r2SCAN gives the (112) surface of Sr3PbCl8 (I4/mmm) a specific surface energy of 0.22 J/m^2.
r2SCAN gives Sr₂PdSn₆ (P-3m1) a total magnetic moment per atom of 0.00 μ_B/atom.
r2SCAN gives RbCaSb (P4/nmm) a minimum anti-site pair energy of 2.33 eV.
r2SCAN predicts that a (0001)-oriented surface of rosiaite-type calcium metaantimonate has a valence band maximum below the vacuum level of 5.69 eV.
r2SCAN+U, scaled to measurement gives MgTa2O6 (P42/mnm) a Mn²⁺ luminescence energy from r2SCAN+U of 1.80 eV.
r2SCAN gives Hf2ZrC2 (C2/m) a total magnetic moment per atom of 0.00 μ_B/atom.
r2SCAN+rVV10 gives Cu₂ZnGeTe₃S (Cm) a Wulff shape elongation of 1.04, a flatness of the equilibrium crystal habit of 1.056, a largest {hkl} Wulff area fraction of 18 %, a ⟨γ⟩_Wulff of 0.53 J/m^2, a formation energy at a particle size of 5 nm of -0.166 eV per atom and a degree of sphericity of the equilibrium crystal habit of 0.96.
r2SCAN gives α-AgGaO2 (R-3m) a minimum anti-site pair energy of 5.32 eV.
r2SCAN+rVV10 gives DyAsTe (Pnma) a formation energy from the elements of -1.40 eV per atom.
the study of a defect (r2SCAN, against HSE06's band edges, with one trapped carrier's self-interaction removed) predicts that the Na interstitial in Cu₂Nb₈O₂₁ (C2/m) has an E_f(defect) at EF = (EV + EC)/2 for the most favorable chemical potentials of 1.84 eV and an energy to form the interstitial from its elemental reservoir at a mid-gap Fermi level of -1.22 eV.
r2SCAN+rVV10 predicts that the (101) surface of CaRhIn (Pnma) has a vacuum work function of 3.08 eV.
r2SCAN predicts that Sr₂MnZn₂As₂O₂ (I4/mmm) has a modulus of rigidity of 43 GPa and an E of 107 GPa.
r2SCAN gives the Si interstitial in perovskite YRuO₃ (remark: with the framework broken) a Si binding energy (one added atom) of -0.24 eV.
In experiments on BaY2CoO5 (Pnma), the volume is 13.78 Å³/atom (diffraction). r2SCAN+U predicts that BaY₂CoO₅ (Pnma) has a volume of 13.8 Å3/atom.
r2SCAN predicts that 6H-perovskite Ba₃MgIr₂O₉ has a formation energy from the elements of -2.16 eV per atom.
In experiments on GeP (C2/m), the band gap is 0.9 eV. HSE06 predicts that germanium phosphide (P6₃/mmc) has a calculated smallest valence-to-conduction band separation at the same k-point of 2.08 eV and a calculated Eg (with SOC) of 0.88 eV.
r2SCAN predicts that Mg₃Rh₃In (R-3m) has a K0 of 114 GPa.
r2SCAN+rVV10 gives kesterite CZGS (I-4) a K0 of 87 GPa.
r2SCANh predicts that ordered Hg₀.₁₂₅Zn₀.₈₇₅TeO₄ (C2) has a calculated Eg (with SOC) of 1.87 eV, a calculated density of 6.67 g/cm^3 and a decomposition energy ΔEd (compound minus competing phases) of 22 meV atom⁻¹.
an estimate of Ce³⁺'s light (r2SCAN+U ΔSCF and a learned potential's force constants) gives tristrontium aluminate (I4/mmm) an estimated ΔE_Stokes(Ce³⁺) of 0.23 eV and an estimated spectral width of each of the two luminescence bands of trivalent cerium at 300 K of 213 meV.
r2SCAN+rVV10 predicts that NbV₂P (Cmcm) has a total magnetic moment per atom of 0.00 μ_B/atom.
r2SCAN predicts that a (001)-oriented surface of Dy₂Co₂Ga (Immm) has a r²SCAN adsorption energy E_ads of molecularly adsorbed CH₄ of -0.14 eV.
DD-RSH-CAM with spin-orbit coupling predicts that Ga₄SnO₈ (C2/m) has a calculated energy band gap of 5.69 eV.
r2SCAN predicts that Mn₂Pd₅In (P4/mmm) has a modulus of rigidity of 58 GPa and an E of 154 GPa.
Measurements on GaP (wurtzite, P63mc) find a band gap of 2.13 eV (nanostructure, 4 K). HSE06 gives wurtzite gallium(III) phosphide a calculated smallest valence-to-conduction band separation at the same k-point of 2.17 eV.
r2SCAN gives Sc₁₀Ga₃Sb₃ (Pmm2) a calculated density of 4.85 g/cm^3, a decomposition energy ΔEd (compound minus competing phases) of -8 meV atom⁻¹, a cohesive energy per atom of 4.34 eV per atom and a total density of states (TDOS) at EF of 0.63 per eV per atom.
r2SCAN predicts that Ca2AuSi2 (C2/m) has a total magnetic moment per atom of 0.00 μ_B/atom.
r2SCAN gives a (100)-oriented surface of CaPt₇(SO₄)₈ (P-1) (remark: may be polar) a specific surface energy of 0.65 J/m^2.
r2SCAN+rVV10 predicts that a (100)-oriented surface of LaTh₄N₅ (I4/m) has a vacuum work function of 2.68 eV.
r2SCAN gives FeSc7W12O48 (P1) a calculated energy band gap of 2.49 eV.
r2SCAN predicts that AgPdF4 (C2/m) has a K0 of 64 GPa.
r2SCAN+rVV10 gives half-Heusler ScPtBi a volume of 22.5 Å3/atom.